In in Im-3m, (111) surface, 7.7 Å film
functional: r²SCAN
remark: doubtful: it includes the strain energy of another functional's geometry
surface energy per unit area: 0.3 J m⁻²
measured: In (I4/mmm): mean surface energy 0.63 J/m² (generally measured just below melting point)

Co1 Fe6 Ni2 Pd2 Pt1 in Cm
functional: EAM (force field)
bulk modulus K: 149 GPa

ordered Cs0.2K0.8 in C2/m, (010) facet, 7.4 Å slab
functional: LDA
density of states at the Fermi energy: 0.777 states/eV per atom

WMoS4 in Pmma, sheet, 2 layers
functional: HSE06
calculated direct gap Eg,dir: 2.223 eV
measured: bulk Mo0.5W0.5S2 (alloy, 2H, P63/mmc): smallest direct gap 1.94 eV (80 K, reflectance spectroscopy)

α-germanium(II) sulfide, sheet, thickness 1 layer
functional: LDA
directionally averaged hole effective mass (harmonic mean): 0.313 m_0

rock-salt tantalum monocarbide in Fm-3m, neutral interstitial O atom (O_i), 32-atom supercell
functional: GGA-PBE
density of states N(E) averaged over approximately EF ± 0.4 eV: 0.302 states/eV per atom

nickel antimonide sulfide (NiSbS) in P213, substitutional Pb impurity at the Sb site (Pb_Sb), x_Pb = 25%
functional: r²SCAN
cell parameter a: 5.948 Å
mean distance between the dopant and its 4 nearest neighbours: 2.648 Å
change in cell volume per atom: 0.946 %

SnPbO2 in P4/nmm
functional: rev-vdW-DF2
cell parameter a: 3.928 Å
unit-cell parameter c: 10.01 Å

N4 Ta1 Ti2 W1 in P3m1
functional: MS2
density of states N(E) averaged over approximately EF ± 0.4 eV: 0.395 states/eV per atom

Si5 Sn1 in P-3m1, substitutional Al impurity at the Si site (Al_Si) (site 4 of 5), 1 out of 30
functional: PET-OMat-S (machine-learned potential)
ΔE_sub: 0.4 eV

vacancy-ordered double perovskite Rb2TiCl6 in Fm-3m, (111) surface, 5.7 Å film
functional: GGA-PBEsol
electron affinity χ: 4.4 eV

ordered W0.5Mo0.5Si2 in P4/mmm, neutral Si vacancy defect (Vac_Si) (next to 1 Mo, 5 Si and 4 W), 24-atom supercell
functional: r²SCAN
density of states N(E) averaged over approximately EF ± 0.4 eV: 0.328 states/eV per atom

Li2 Ru1 Sb2 in Cmcm, substitutional Sn impurity at the Sb site (Sn_Sb), x_Sn = 25%
functional: GGA-PBEsol
density of states N(E) averaged over approximately EF ± 0.4 eV: 0.565 states/eV per atom

AuAlSe2 in Pmn21, sheet, 1 layer
functional: PBE+D3
remark: doubtful
electron affinity χ: 4.5 eV

Mo1 N2 V1 in P-3m1, (10-10) facet, 7.3 Å slab
functional: r²SCAN
remark: doubtful: it includes the strain energy of another functional's geometry
surface energy per unit area: 2.3 J m⁻²

I1 In2 Sb1, sheet
functional: GGA-PBE
remark: doubtful
ionization potential: 4.8 eV

Zr4Al2CN in P-3m1, neutral Zr-on-Al antisite, 32-atom cell
functional: GGA-PBEsol
density of states N(E) averaged over approximately EF ± 0.4 eV: 0.494 states/eV per atom

aluminium nitride (AlN) in F-43m, neutral interstitial Li atom (Li_i), 32-atom supercell
functional: GGA-PBEsol
remark: doubtful
total spin magnetic moment of the cell: 0.115 Bohr magnetons
largest atomic spin magnetic moment: 0.001 Bohr magnetons

BN in P-6m2, C substituting for N (site 2 of 2), 4.17% C
functional: r²SCAN
calculated largest spacing between adjacent energy levels near the Fermi level: 2.905 eV
calculated E_gap (HOMO-LUMO): 1.116 eV
measured: undoped BN (P-6m2): optical gap 6.04 eV (deep-UV cryogenic micro-photoluminescence of the exciton)

Hf3 Se5 Te1, sheet
functional: GGA-PBE
cell parameter a: 3.819 Å
cell length b: 10.05 Å
nearest-neighbor distance averaged over all atoms: 2.700 Å
z_max − z_min of the atomic positions: 3.460 Å
average distance d_avg from Te to the 3 nearest atoms: 2.904 Å

rutile (titania), (110) facet, 9.7 Å slab
functional: GGA-PBEsol
remark: doubtful: it includes the strain energy of another functional's geometry
surface energy per unit area: 1.0 J m⁻²
measured: TiO2 (rutile, P42/mnm): mean surface energy 2.2 J/m² (surface enthalpy)

W3MoSi8 in Pmmm, neutral W vacancy (site 2 of 2), 24-atom cell
functional: GGA-PBE
average nearest-neighbor outward relaxation at the defect site: -0.058 Å
maximum change in position of a host atom: 0.072 Å

hcp osmium
functional: revPBE
density of states N(E) averaged over approximately EF ± 0.2 eV: 0.614 states/eV per atom
average Fermi velocity: 7.731 10⁵ m/s

Al2 As4 Ga3 Sb1 in Cm, substitutional Pb impurity at the Ga site (Pb_Ga) (site 1 of 3), 1 out of 9
functional: HSE06
remark: doubtful
total spin magnetic moment of the cell: 0.500 Bohr magnetons
largest atomic spin magnetic moment: 0.027 Bohr magnetons